DFT results

DFT-r2SCAN run on ZrS₂ (Fm-3m, cubic) finished: density ρ = 4.216 g/cm3, mean nearest-neighbour (NN) spacing = 2.708 Å, unit-cell parameter a = 6.255 Å, closest interatomic contact involving zirconium = 2.708 Å; vs experimental value: ZrS2 (phase not stated): density = 3.87 g/cm³ (hexagonal)
rVV10 run on ScBN2 (Amm2) finished: density ρ = 3.010 g/cm3, mean nearest-neighbour (NN) spacing = 1.652 Å, unit-cell parameter a = 5.716 Å, b-axis length = 2.846 Å, c = 17.05 Å, average distance from the Sc site to its 3 nearest neighbors = 2.007 Å
DFT-PBEsol run on Th2Fe17 (R-3m) finished: density ρ = 9.722 g/cm3, mean nearest-neighbour (NN) spacing = 2.437 Å, unit-cell parameter a = 8.276 Å, c = 12.21 Å, average first-shell bond length around the Fe site = 2.494 Å; vs experimental value: a = 8.578, c = 12.476 Å (diffraction)
DFT-PBE run on CuAlO₂ (P3m1, trigonal) finished: density ρ = 4.445 g/cm3, mean nearest-neighbour (NN) spacing = 1.838 Å, unit-cell parameter a = 3.077 Å, c = 5.582 Å, average distance from the Al site to its 4 nearest neighbors = 1.829 Å; vs experimental value: CuAlO2 (rhombohedral, R-3m): density = 5.104 g/cm³ (X-ray)
DFT-PBE run on gahnite (ZnAl₂O₄), biaxially strained by +1.5% in the (001) plane finished: density ρ = 4.393 g/cm3, mean nearest-neighbour (NN) spacing = 1.931 Å, shortest O nearest-neighbour distance = 1.922 Å, longest O bond length in the first coordination shell = 1.987 Å, strain perpendicular to the (001) plane = -1.585 %; vs experimental value: unstrained ZnAl2O4 (Fd-3m): density = 4.61 g/cm³ (theoretical density)
DFT-PBEsol run on cubic perovskite BaMoO₃ (Pm-3m, cubic), biaxially strained by +2% in the (110) plane finished: density ρ = 7.079 g/cm3, mean nearest-neighbour (NN) spacing = 2.172 Å, shortest Mo nearest-neighbour distance = 2.009 Å, longest Mo bond length in the first coordination shell = 2.046 Å, strain perpendicular to the (110) plane = -1.737 %; vs experimental value: unstrained BaMoO3 (perovskite type, Pm-3m): density = 7.079 g/cm³ (X-ray cell volume)
DFT-PBEsol run on CdSn2Se2Te (C2), C2 order with 50% unlike pairs finished: density ρ = 6.617 g/cm3, mean nearest-neighbour (NN) spacing = 2.903 Å, unit-cell parameter a = 7.342 Å, b-axis length = 12.60 Å, c = 7.326 Å, conventional unit-cell parameter β = 109.7 degrees
DFT-PBEsol run on CdTiO₃ (Imma, orthorhombic) finished: density ρ = 6.295 g/cm3, mean nearest-neighbour (NN) spacing = 2.002 Å, unit-cell parameter a = 5.489 Å, b-axis length = 7.558 Å, c = 5.297 Å, average distance from the Cd site to its 5 nearest neighbors = 2.304 Å; vs experimental value: CdTiO3 (orthorhombic, Pnma): density = 6.5 g/cm³ (298 K)
DFT-PBEsol run on Ga₄Al₃N₄As₃ (Cm, monoclinic) finished: density ρ = 5.034 g/cm3, mean nearest-neighbour (NN) spacing = 2.037 Å, unit-cell parameter a = 11.52 Å, b-axis length = 3.498 Å, c = 10.53 Å, conventional unit-cell parameter β = 94.89 degrees
DFT-PBE run on NbAs (Fm-3m, cubic) finished: density ρ = 7.597 g/cm3, mean nearest-neighbour (NN) spacing = 2.637 Å, unit-cell parameter a = 5.274 Å, average distance from the As site to its 6 nearest neighbors = 2.637 Å; vs experimental value: NbAs (tetragonal, I41md): density = 7.93 g/cm³
DFT-PBE run on CuPt-type PtAg finished: density ρ = 15.34 g/cm3, mean nearest-neighbour (NN) spacing = 2.809 Å, unit-cell parameter a = 2.809 Å, c = 14.39 Å, average distance from the Ag site to its 12 nearest neighbors = 2.852 Å
DFT-PBEsol run on rock salt MgS, uniaxial strain ε = -1.5% along [001] finished: density ρ = 2.719 g/cm3, mean nearest-neighbour (NN) spacing = 2.550 Å, shortest S nearest-neighbour distance = 2.550 Å, longest S bond length in the first coordination shell = 2.598 Å, mean transverse strain ε_trans = 0.330 %; vs experimental value: unstrained MgS (cubic, Fm-3m): density = 2.68 g/cm³ (298 K)